Calculated properties

Compound & Symmetry & Case & Method & Remark & Result & experiment \\
\hline
Ag$_{3}$Sb & Pmmn & +2.25% biaxial strain in the (010) plane & vdW-DF-cx & - & electronic DOS in a window of about ±0.2 eV centered on the Fermi energy 0.231 states/eV per atom; strain energy E$_{s}$ 8.094 meV atom⁻¹; mean biaxial stress (tension positive) 2.939 GPa & - \\
indium phosphide & - & +1% biaxial strain in the (110) plane & GFN1-xTB (tight binding) & - & lowest q = 0 optical phonon frequency ν$_{opt}$ (minus sign if imaginary) 324.3 cm⁻¹ & - \\
HfTiGe & I4/mmm & - & r2SCAN & - & cell length a 3.782 Å; cell length c 14.79 Å; theoretical density 9.390 g/cm³; average distance from each atom to its closest neighbor 2.717 Å & - \\
CuSbSe & Pmn2$_{1}$ & - & rev-vdW-DF2 & - & atomic volume 21.5 Å³/atom & - \\
Ta$_{5}$Pt & C2/m & +0.75% biaxial strain in the (100) plane & HSE06 & - & electronic DOS in a window of about ±0.2 eV centered on the Fermi energy 0.505 states/eV per atom; strain energy E$_{s}$ 1.892 meV atom⁻¹; mean biaxial stress (tension positive) 2.268 GPa & - \\
AlSF & P3m1 & - & rVV10 & - & frequency of the highest optical mode at Γ in the computed cell 778.2 cm⁻¹ & - \\
Si$_{3}$Ge$_{2}$Sn & I-4m2 & -2.4% uniaxial strain along [001] & PBEsol on HSE06 bands + SOC & - & one-third of the trace of the hole mobility tensor at 300 K 2288 cm²/Vs; hole mobility parallel to the applied stress at 300 K 2097 cm²/Vs; average hole mobility perpendicular to the stress at 300 K 2383 cm²/Vs & - \\
Cs$_{2}$PbBr$_{2}$ClI & I4mm & - & r2SCAN & - & theoretical density 4.087 g/cm³; average distance from each atom to its closest neighbor 3.149 Å; cell length a 5.920 Å; cell length c 18.44 Å; average distance between each Br atom and its closest neighbour 2.963 Å; average distance between each Cl atom and its closest neighbour 2.787 Å & - \\
NbRuPd & P6$_{3}$/mmc & - & HISS+SOC & - & calculated E$_{gap}$ 0.00 eV & - \\
CrTaAs$_{2}$ & P-3m1 & - & PBEsol & - & formation energy per atom -0.29 eV per atom & - \\
AlSbO4 & P2/c & - & r2SCAN & - & avg. NN distance at the Sb site (6 neighbors) 1.994 Å & - \\
CaPdP2O6 & R3 & - & PBEsol & - & formation energy per atom -1.90 eV per atom & - \\
HfTaAl$_{2}$ & Cmmm & on the lattice of TiTaAl2 & HSE06 & - & calculated E$_{gap}$ 0.00 eV & - \\
Li$_{4}$OBr$_{2}$ & I4/mmm & - & PBEsol & - & atomic volume 14.7 Å³/atom & - \\
NbVAl6 & P4/mmm & - & PBEsol & - & atomic volume 15.0 Å³/atom & - \\
Lu$_{4}$Te$_{5}$S & Pm & - & HSE06 & - & atomic volume 32.6 Å³/atom & - \\
MgHfAg4 & Cmmm & at 6 GPa & SevenNet-l3i5 (machine-learned potential) & without LO-TO splitting & top zone-centre optical mode 241 cm⁻¹ & - \\
Tl2AgRhH6 & P-3m1 & - & WC & - & lowest q = 0 optical phonon frequency ν$_{opt}$ (minus sign if imaginary) -202.2 cm⁻¹ & - \\
W-phase MgYZn$_{2}$ & - & - & HISS & - & calculated E$_{gap}$ 0.00 eV & - \\
LiTaIrAl & F-43m & +4.5% biaxial strain in the (001) plane & r2SCAN & without LO-TO splitting & top zone-centre optical mode 447 cm⁻¹ & - \\
MoAlB4 & P6/mmm & - & MS-PBEl & - & calculated E$_{gap}$ 0.00 eV & - \\
MgBePb$_{2}$P$_{4}$ & I-4 & - & HSE06 & doubtful: it includes the strain energy of another functional's geometry & formation energy per atom -0.09 eV per atom & - \\
AuCu3 & Pmmm & - & r2SCAN & - & electron-phonon mass enhancement parameter λ 0.169; mean free path l$_{e}$ of conduction electrons at 300 K 30.15 nm & AuCu3 (ordered, Pm-3m): electron–phonon coupling constant = 0.13 (4.2 K, ordered (annealed) alloy, point-contact lambda derived from spectra, point-contact spectroscopy) \\
LaCo$_{3}$Pd$_{2}$ & Cmmm & - & r2SCAN+rVV10 & - & net spin moment 0.84 μB/atom & - \\
La$_{2}$Y$_{2}$Ge$_{2}$O & I4/mmm & - & SevenNet-l3i5 (machine-learned potential) & - & isotropic shear modulus μ (Hill approximation) 27.11 GPa; Hill-averaged Young's modulus 73.49 GPa; second-order elastic constant C$_{11}$ 136.2 GPa; second-order elastic constant C$_{12}$ 66.56 GPa; second-order elastic constant C$_{13}$ 59.04 GPa; second-order elastic constant C$_{33}$ 122.4 GPa & - \\
AlScIn$_{2}$N$_{4}$ & P2/m & - & PET-OMAD-S (machine-learned potential) & - & formation energy per atom -0.68 eV per atom & - \\
molybdenum tribromide & R-3c & - & LDA & not the ground state; doubtful: a missing or small moment may come from starting with too little spin, or none & net spin moment 0.00 μB/atom & - \\
K2NiF4-type barium orthostannate & - & +3% shear strain between [001] and [100] & rigid-ion Morse (force field) & - & strain energy E$_{s}$ 1.402 meV atom⁻¹; shear stress component 0.902 GPa & - \\
indium antimonate & Cmcm & - & HSE06 & without LO-TO splitting & top zone-centre optical mode 824 cm⁻¹ & - \\
Ag2Sn3 & P-3m1 & - & HSEsol & - & B$_{0}$ 67 GPa & - \\
wurtzite cadmium sulfide & P6$_{3}$mc & -0.75% uniaxial strain along [1-100] & optB86b-vdW & - & atomic volume 25.4 Å³/atom & unstrained CdS (P63mc): volume = 25.12 Å³/atom (diffraction) \\
PbSnZn$_{2}$Te$_{4}$ & C2/m & - & r2SCAN & - & lowest q = 0 optical phonon frequency ν$_{opt}$ (minus sign if imaginary) -48.31 cm⁻¹ & - \\